Simulation summary

beta-brass (CuZn) [Pm-3m, No. 221]
functional: r²SCAN, Reuss's bound at 300 K
bulk elastic modulus: 124 GPa
measured: bulk modulus = 116.2 GPa (from measured elastic constants)

tungsten tetraboride [P63/mmc, No. 194]
functional: r²SCAN
elastic stiffness constant C33: 1019 GPa
elastic stiffness constant C44: 175 GPa
elastic stiffness constant C66: 232 GPa

L12 FeNi3
functional: r²SCANh
net magnetic moment μ: 1.48 Bohr magnetons per atom
measured: saturation moment per atom = 1.2 μB (Cu3Au type, 0 K, ordered state)

BiP2S7Tl2 [C2/c, No. 15]
functional: r²SCANh
formation energy per atom: -0.48 eV per atom

delafossite CuInO2 [R-3m]
functional: rev-vdW-DF2
remark: without LO-TO splitting
ω_max(Γ): 640 cm-1
measured: highest zone-centre phonon = 678 cm⁻¹ (3-layer polytype, powder, Raman)

Si-wadeite (potassium tetrasilicate)
functional: vdW-DF2
formation energy per atom: -2.77 eV per atom
measured: K2Si4O9 (phase not stated): formation enthalpy = -1035 kcal/mol (298 K, crystalline, from the elements)

CSTi2 [P63/mmc, No. 194]
functional: r²SCAN+D3
bulk elastic modulus: 196 GPa
measured: bulk modulus = 191 GPa (MAX phase)

colquiriite LiCAF
functional: BLYP
length of lattice vector a: 5.105 angstrom
lattice constant c: 9.809 angstrom
measured: a = 5.008, c = 9.643 Å

Bi2Cl3Cs3I6 [P-3m1, No. 164]
functional: vdW-DF3-opt2
formation energy per atom: -1.20 eV per atom

α-gallium fluoride
functional: PET-OMATPES (a learned potential that was trained on r²SCAN), at its own relaxed structure and not DFT's
formation energy per atom: -2.88 eV per atom
measured: formation enthalpy = -1163 kJ/mol (298 K)

AuBe5-type Ni5Zr [F-43m, No. 216]
functional: revTPSS
formation energy per atom: -0.32 eV per atom
measured: formation enthalpy = -209.9 kJ/mol, or -0.3625 eV/atom (powder, calorimetry)

EuIr2Si2 [I4/mmm, No. 139]
functional: rVV10
formation energy per atom: -0.91 eV per atom

chalcopyrite ZnSiP2 [I-42d]
functional: rVV10
polycrystalline shear modulus G: 54.1 GPa
aggregate Young's modulus: 133 GPa
Poisson coefficient ν in the isotropic approximation: 0.232
elastic stiffness constant C11: 133 GPa
elastic stiffness constant C12: 54.6 GPa
elastic stiffness constant C13: 59.8 GPa

HoCoO3 [Pnma]
functional: PBE0
remark: 4f levels left out
calculated direct band gap: 4.02 eV

α-manganese molybdate [C2/m, No. 12]
functional: PET-OMATPES (a learned potential that was trained on r²SCAN), at its own relaxed structure and not DFT's
average volume per atom: 14.0 Å³/atom
measured: volume = 14.23 Å³/atom (diffraction)

lanthanum magnesium titanate [P21/c, No. 14]
functional: PBE0
low-frequency dielectric constant: 30.3
measured: static permittivity = 27.6 (powder, microwave resonator)

marcasite ruthenium diphosphide
functional: r²SCAN-L
formation energy per atom: -0.61 eV per atom

cadmium germanium phosphide chalcopyrite, with r2SCAN cell and atomic positions
functional: r²SCANh
calculated electronic band gap: 1.74 eV
measured: band gap = 1.8 eV

red bronze KMo3O9
functional: r²SCANh
spin moment at the Mo site: 0.00 μ_B

monoclinic germanium phosphide [C2/m, No. 12]
functional: revPBE
remark: it relaxed far from the starting structure
calculated electronic band gap: 1.56 eV
measured: band gap = 0.9 eV

C14 Mn2Nb
functional: rev-vdW-DF2
length of lattice vector a: 4.782 angstrom
lattice constant c: 7.858 angstrom
measured: a = 4.891, c = 7.969 Å (MgZn2 type (C14))

calcite-type vanadium borate [R-3c, No. 167], lattice parameters and atomic positions from r2SCAN+U
functional: HISS
calculated electronic band gap: 4.37 eV

forsterite (Mg2SiO4) [Pnma]
functional: optB86b-vdW
calculated electronic band gap: 4.82 eV
measured: optical gap = 8.4 eV (optical absorption and reflectivity)

Ag5CsTe3 [P42/mnm, No. 136]
functional: r²SCAN
formation energy per atom: -0.37 eV per atom